DFT results

DFT-LDA gives a neutral magnesium vacancy in eitelite Na$_{2}$MgC$_{2}$O$_{6}$ (44-atom cell) a total spin magnetic moment of the cell of 2 μ_B and a largest on-site spin moment of 0.120 μ_B. r²SCAN predicts that neutral antisite iridium on the cobalt sublattice in tetragonal IrCo (I4$_{1}$/amd) (36-atom cell) has a near-Fermi-level density of states (DOS, window half-width ≈ 0.4 eV) of 1.076 states/eV per atom, a spin polarization ratio near the Fermi energy of -22.35 %, a total spin magnetic moment of the cell of 32.23 μ_B and a largest on-site spin moment of 1.898 μ_B. WC predicts that neutral antisite palladium on the yttrium sublattice in trigonal Y$_{3}$PtPd$_{2}$Sn$_{3}$ (P31m) (27-atom cell) has a near-Fermi-level density of states (DOS, window half-width ≈ 0.4 eV) of 0.505 states/eV per atom. SOGGA gives an atomically thin sheet of rhombohedral HfSnPtSe$_{6}$ (R3) (1 layer) an electron effective mass of 1.28 m₀. GGA-PBEsol predicts that the (11$\bar{2}$0) facet of rhombohedral BeCd$_{3}$S$_{2}$Te$_{2}$ (R3m) (6.3 Å film) has a calculated band gap of 1.71 eV. DFT-LDA gives the (110) surface of SrGa2Al (Pnma) (9.1 Å film) a work function Φ of 3.68 eV. r2SCAN+D3(BJ) predicts that tetragonal ThOPo (P4/nmm) has a lattice parameter a of 4.064 angstrom, a c of 9.070 angstrom, a volumetric mass density of 10.13 g/cm3, a mean nearest-neighbour distance of 2.726 angstrom and a mean interlayer distance of 9.070 angstrom. MS1 gives RbK2Bi (P-6m2) a calculated max. energy gap near E$_{F}$ of 0.258 eV and a calculated electronic gap between occupied and empty levels of 0.258 eV. HSE12 gives the (111) facet of cubic Hf$_{2}$Rh$_{6}$C (Fm$\bar{3}$m) (18.3 Å film) (remark: doubtful: it includes the strain energy of another functional's geometry) a surface energy σ of 2.56 J m⁻². GGA-PBEsol gives a neutral phosphorus vacancy (next to 3 Cu) in hexagonal Ca$_{2}$AuCuP$_{2}$ (P$\bar{6}$m2) (24-atom cell) a near-Fermi-level density of states (DOS, window half-width ≈ 0.4 eV) of 0.336 states/eV per atom. MACE-MPA-0 (machine-learned potential) predicts that a neutral tantalum vacancy (next to 3 Al, 3 Fe, 9 Mn and 1 Ta) in trigonal Ta$_{3}$Mn$_{7}$FeAl (P3m1) (36-atom cell, from the pure elements) has an E$_{form}$ of 3.21 eV. r2SCAN+rVV10+SOC predicts that an iodine substitutional on selenium (site 1 of 3) in rhombohedral La$_{8}$As$_{3}$Se$_{5}$ (R$\bar{3}$m) (1 in 10) has a near-Fermi-level density of states (DOS, window half-width ≈ 0.4 eV) of 0.485 states/eV per atom. GGA-PBEsol predicts that Co substituting for Al in Cu2Sb-type MnAlGe (P4/nmm) (1 in 8) has an energy of substitution of 0.67 eV. HISS predicts that the (001) facet of cubic Nb$_{3}$Al$_{2}$C (P4$_{1}$32) (3.5 Å film) has a work function Φ of 4.00 eV. HSE predicts that the (001) surface of La2Ni3Si2 (C2/m) (11.9 Å film) has a near-Fermi-level density of states (DOS, window half-width ≈ 0.2 eV) of 0.477 states/eV per atom. PET-MAD-S 1.6 (machine-learned potential) predicts that neutral antisite selenium on the platinum sublattice in trigonal SnPtSe$_{4}$ (P$\bar{3}$m1) (24-atom cell, from the pure elements) (remark: doubtful: it includes the strain energy of another functional's geometry) has an E$_{form}$ of 2.44 eV. GGA-PBEsol gives a (001) film of TiPd2 (about 9 Å thick) a lattice parameter a of 3.225 angstrom, a mean nearest-neighbour distance of 2.648 angstrom and a height difference Δz between the highest and lowest atoms of 6.977 angstrom. r²SCAN predicts that orthorhombic HfTiS$_{4}$ (Imma) has a ΔE$_{f}$ of -1.65 eV per atom. r2SCAN+D3(BJ) gives orthorhombic VOCl (vanadium oxymonochloride) (Pmmn) an atomic volume of 16.3 Å^3/atom. Experimentally, it has a volume of 16.44 Å³/atom (diffraction). DFT-LDA gives the (001) surface of ZrPdIn2 (Cmcm) (13.9 Å film) (remark: doubtful: it includes the strain energy of another functional's geometry) a surface energy σ of 1.71 J m⁻². r²SCAN predicts that cubic Cs$_{2}$MoBr$_{6}$ (Fm$\bar{3}$m) has a near-Fermi-level density of states (DOS, window half-width ≈ 0.4 eV) of 0.430 states/eV per atom, a spin polarization ratio near the Fermi energy of 99.87 % and a largest on-site spin moment of 1.706 μ_B. HSEsol gives the (101) facet of tetragonal Lu$_{2}$BiO$_{2}$ (I4/mmm) (3.6 Å film) a work function Φ of 3.82 eV. r²SCAN gives a neutral thallium vacancy in rhombohedral TlIO$_{3}$ (thallium iodate) (R3m) (45-atom cell, from the pure elements) (remark: doubtful: a missing or small moment may come from starting with too little spin, or none) an E$_{form}$ of 2.90 eV. HSE predicts that the (100) facet of orthorhombic TiCo$_{2}$Al (Imm2) (9.2 Å film) (remark: doubtful: a missing or small moment may come from starting with too little spin, or none) has a near-Fermi-level density of states (DOS, window half-width ≈ 0.2 eV) of 0.456 states/eV per atom. SevenNet-0+D3(BJ) (machine-learned potential) gives orthorhombic Cs$_{2}$Ni$_{3}$S$_{4}$ (Fmmm) an atomic volume of 23.2 Å^3/atom. r2SCAN+D3(BJ)-ATM gives an antimony substitutional on phosphorus (4-fold site) in tetragonal Sr$_{2}$Cu$_{4}$GeP$_{3}$ (P$\bar{4}$m2) (1 in 12) a near-Fermi-level density of states (DOS, window half-width ≈ 0.4 eV) of 0.285 states/eV per atom. HSE gives a neutral oxygen vacancy (5-fold site) in cubic Mg$_{6}$MnO$_{8}$ (Fm$\bar{3}$m) (30-atom cell, from the pure elements) an E$_{form}$ of 5.01 eV. GGA-PBEsol gives neutral antisite indium on the phosphorus sublattice (site 3 of 3) in trigonal In$_{5}$AlN$_{3}$P$_{3}$ (P3m1) (36-atom cell) a near-Fermi-level density of states (DOS, window half-width ≈ 0.4 eV) of 0.161 states/eV per atom. HSE predicts that monoclinic Hg$_{3}$Zn$_{2}$Te$_{5}$ (C2) has an atomic volume of 32.6 Å^3/atom. GLLB-SC predicts that Tl2ZrCl4Br2 (C2/m) has a hole eff. mass (directional harmonic avg.) of 1.835 m₀. PET-OMat-S (machine-learned potential) gives monoclinic Sn$_{3}$Ge$_{5}$Si$_{4}$ (Pm) a ΔE$_{f}$ of 0.09 eV per atom. rev-vdW-DF2 gives a germanium substitutional on carbon (next to 6 V) in trigonal NbVC (P3m1) (1 in 12) (remark: doubtful: it includes the strain energy of another functional's geometry) an energy of substitution of 3.78 eV.